DFT results

| formula | space group | case | method | workfunction [eV] | measured |
|---|---|---|---|---|---|
| (112) CoAl6 surface | Cmcm | no spin | DFT-r2SCAN | 4.14 | - |
| (013) MnPd2 surface | Pnma | - | DFT-r2SCAN | 4.63 | - |
| (010) NbW2Mo8 surface | C2/m | - | DFT-r2SCAN | 4.53 | - |
| (211) Sc3AuO surface | I4/mcm | - | r2SCAN+rVV10 | 3.72 | - |
| (131) Er2NiSn6 surface | Cmmm | no spin | DFT-r2SCAN | 4.08 | - |
| (112) HfCoGa5 surface | P4/mmm | no spin | DFT-r2SCAN | 4.58 | - |
| (101) orthorhombic iron disilicide surface | - | no spin | DFT-r2SCAN | 4.91 | FeSi2 (Cmce): work function = 4.7 eV (film, ultraviolet photoelectron spectroscopy) |
| (001) Y3Zr2N4 surface | C2/m | - | DFT-r2SCAN | 3.61 | - |
| (100) PbPd2O4 surface | I4_1/a | - | DFT-PBEsol | 6.05 | - |
| LuCu4In | P63mc | (11-20) surface | DFT-r2SCAN | 4.20 | - |
| D023-ZrGa3 | I4/mmm | (114) surface | DFT (LDA) | 4.39 | - |
| (110) PtAg8 surface | I4/mmm | - | DFT-r2SCAN | 4.25 | - |
| (-111) Tm4B3C4 surface | P-1 | - | DFT-r2SCAN | 3.03 | - |
| RhZn4 | I4/m | (110) surface | DFT-r2SCAN | 3.75 | - |
| palladium(II) selenide (PdSe) | P4_2/m | (111) surface plane | DFT-r2SCAN | 5.01 | - |
| (010) Sr2Zn3 surface | Cmcm | - | DFT-r2SCAN | 2.54 | - |
| (01-12) Zn2Ti5N3 surface | R-3m | - | DFT-r2SCAN | 3.41 | - |
| (3-1-21) Hf6CN2 surface | P-31m | - | DFT-r2SCAN | 3.50 | - |
| (110) BaAu4Al4 surface | I4/m | - | DFT-r2SCAN | 2.65 | - |
| (107) Hf2Hg surface | I4/mmm | - | DFT-r2SCAN | 3.97 | - |
| (230) Y11Ag4In9 surface | Cmmm | - | DFT-r2SCAN | 3.78 | - |
| (10-10) Nb2VCo3 surface | P6_3/mmc | - | DFT-r2SCAN | 4.18 | - |
| (021) Th3Au surface | Cmcm | - | r2SCAN+rVV10 | 3.32 | - |
| (110) Sc12Ni6In surface | Im-3 | - | DFT-r2SCAN | 3.76 | - |